Au4Si, (110) film, about 8 Å thick by PBEsol → lattice constant a 5.527 Å, lattice constant b 7.966 Å, mean distance to the nearest neighbour 2.422 Å, height between the outermost atoms 6.820 Å
TaCrAlC (P63mc, No. 186), (10-10) face, 12.9 Å film by mBEEF (remark: doubtful: it includes the strain energy of another functional's geometry) → surface energy 2.2 J/m2
Mg2Zn3Al2 (C2/m) by PBEsol → elastic Debye temperature 314.4 K
ScPdCu (Cmcm, No. 63), (100) face, 4.2 Å film by PBEsol → work function 4.2 eV
Sr3NbAl2O9 (P-3m1, No. 164) by MS-B86bl (remark: doubtful: it includes the strain energy of another functional's geometry) → energy of formation -2.8 eV/atom
Al5P4Sb (Cm, No. 8), substitutional zinc on the aluminum site (site 5 of 5), 1 in 25 by r2SCAN+rVV10 → substitution energy 0.7 eV
CrB-type manganese monoboride by PBEsol → lattice constant a 2.913 Å, lattice constant b 7.532 Å, lattice constant c 2.936 Å; vs measured: a = 3.01, b = 7.639, c = 2.942 Å (single crystal, single-crystal X-ray diffraction, on the paper's own axes)
NaLiTiTeO6 (R3, No. 146) by HSE06 → computed band gap 4.6 eV